Simulation summary

CoMgS2 (Pna21) by r²SCAN+rVV10 => formation energy -1.02 eV atom⁻¹
C3MnTa4 (P63/mmc), treated as non-magnetic by r²SCAN => density 13.90 g/cm³, cohesive energy (E_coh) 7.65 eV atom⁻¹, N(EF) 0.497 per eV per atom
Ga5Ge2 (R3m) by r²SCAN => formation energy 0.00 eV atom⁻¹
MnTiN2 (P3m1) by r²SCAN => formation energy -1.23 eV atom⁻¹
Cr2Mg2S5 (Cmc21) by r²SCAN+rVV10 (remark: the magnetic order is undecided) => maximum magnetic moment on an individual atom 2.79 μB, magnetisation μ0M 0.43 T, energy of the lowest non-ferromagnetic order relative to the ferromagnetic state 0.0 meV per magnetic atom
As4Be4Sn5 (F-43m) by a learned potential, harmonic, on a structure that the potential relaxed and DFT didn't => frequency of the softest zone-centre optic mode with a machine-learning interatomic potential (negative when imaginary) 17 cm⁻¹, ML-potential frequency of the top Gamma-point phonon excluding the LO shift 672 cm⁻¹, lowest cell-doubling zone-boundary phonon frequency (MLIP, imaginary modes shown as negative) 5 cm⁻¹, MLIP minimum phonon frequency ω_min (negative if imaginary, otherwise 0) 0 cm⁻¹, highest phonon frequency from a machine-learned interatomic potential 680 cm⁻¹, mean phonon frequency ⟨ω⟩ (MLIP) 201 cm⁻¹
GeTe (R-3m) by vdW-DF-cx => atomic volume 27.4 Å³/atom [lab value: GeTe (Fm-3m): volume 27.16 Å³/atom (diffraction)]
ErFeZn2 (C2) by r²SCAN (remark: 4f moments left out; the magnetic order is undecided) => maximum magnetic moment on an individual atom 2.41 μB, magnetisation μ0M 0.10 T, absolute value of the spin polarization at EF 4 %, energy of the lowest non-ferromagnetic order relative to the ferromagnetic state -7 meV per magnetic atom
FRb3S2 (P63/m) by HSE06 => calculated minimum vertical gap between the valence and conduction bands 3.18 eV, calculated SOC-corrected band gap 2.82 eV
Al3K2La4O18Ta2W (P-3) by HSE06 => formation energy -3.03 eV atom⁻¹
Ag2Au3Ra (Cmmm), treated as non-magnetic by r²SCAN => density 12.41 g/cm³, cohesive energy (E_coh) 3.28 eV atom⁻¹, N(EF) 0.379 per eV per atom
PtSi2As4 (R-3m) by r²SCAN+rVV10 => formation energy -0.18 eV atom⁻¹
Fe2Rh2H (Cmce) by r²SCAN => net magnetization 1.61 μB/atom
Cd4Hg3I2Te6 (11-20) (P3m1) by r²SCAN => E_vac − E_VBM 5.51 eV
PtSnO (P-1) by r²SCAN+rVV10 => density 12.10 g/cm³, energy relative to competing phases 106 meV atom⁻¹, cohesive energy (E_coh) 5.26 eV atom⁻¹, N(EF) 0.22 per eV per atom
AuC4Rh5 (P21/c) by r²SCAN => density 9.94 g/cm³, energy relative to competing phases 89 meV atom⁻¹, cohesive energy (E_coh) 6.02 eV atom⁻¹, N(EF) 0.87 per eV per atom
HfO2 (P-3m1), no spin by r²SCAN => formation energy -3.51 eV atom⁻¹ [lab value: HfO2 (phase not stated): formation enthalpy -273.6 kcal/mol, or -3.955 eV/atom (298.15 K, combustion calorimetry)]
AlGaS3 (C2/m), treated as non-magnetic by r²SCAN+rVV10 => atomic volume 18.8 Å³/atom
MnCoB (Pmma) by r²SCAN => atomic volume 9.3 Å³/atom
MoO7Si2 (P63/mmc) by r²SCAN+rVV10 => net magnetization 0.00 μB/atom
tetragonal platinum(II) sulfide by HSE06 => calculated minimum vertical gap between the valence and conduction bands 1.82 eV, density 10.13 g/cm³, energy relative to competing phases -197 meV atom⁻¹ [lab value: optical gap 1.4 eV (at an unstated temperature, by diffuse reflectance), density 10.25 g/cm³]
F7FeSe (P21/c) by r²SCAN+U+rVV10 => maximum magnetic moment on an individual atom 4.07 μB, magnetisation μ0M 0.00 T, energy of the lowest non-ferromagnetic order relative to the ferromagnetic state -86 meV per magnetic atom
NbV5C3 (C2/m), (20-1) surface by r²SCAN => surface formation energy 2.98 J m⁻²
CoPt2Te4 (Fd-3m) by r²SCAN+rVV10 => net magnetization 0.00 μB/atom